DFT results

We ran DFT-LDA on AlCuNb (P6₃/mmc, no. 194) and found that its mean atomic volume is 14.4 Å³ per atom. When Ca2AuCuP2 (P-6m2) (-0.5% biaxial strain in the (10-10) plane) is calculated with HSE06 hybrid DFT, the mean atomic volume is 19.7 Å³ per atom. We ran DFT (PBEsol) on cristobalite-type BAsO₄ (-2.4% (110) biaxial strain) and found that its mean atomic volume is 11.2 Å³ per atom. In the lab, unstrained BAsO4 (I-4) shows a volume of 11.26 Å³/atom (diffraction). When SrAl₂SiSn (P3m1, no. 156) is calculated with PET-OMAD-S (machine-learned potential), the mean atomic volume is 24.6 Å³ per atom. When KCsTe (R3̄m, no. 166) is calculated with DFT-LDA, the mean atomic volume is 48.2 Å³ per atom. When Al4P3As (R3m) (-1% biaxial strain in the (0001) plane) is calculated with DFT (PBEsol), the mean atomic volume is 20.8 Å³ per atom. When Pb₃O₄ (Pbam, no. 55) (-0.75% (100) biaxial strain) is calculated with DFT (PBEsol), the mean atomic volume is 16.4 Å³ per atom. When unstrained Pb3O4 (P42/mbc) is measured, the volume is 18.20 Å³/atom (293 K, diffraction). When Sr4ZnIn (P4/mmm) (-2.4% uniaxial strain along [001]) is calculated with r2SCAN+SOC, the mean atomic volume is 38.6 Å³ per atom. When CsN₃ (R3̄m, no. 166) is calculated with DFT (PBEsol), the mean atomic volume is 26.8 Å³ per atom. When Pt₂TaS₃Se₃ (P3m1, no. 156) is calculated with r2SCAN+D3(BJ), the mean atomic volume is 20.6 Å³ per atom. We ran r2SCAN meta-GGA on Hf2Ti2CN (Pm) and found that its mean atomic volume is 14.3 Å³ per atom. We ran vdW-DF on PtZrSe₃Te (P3m1, no. 156) and found that its mean atomic volume is 27.7 Å³ per atom.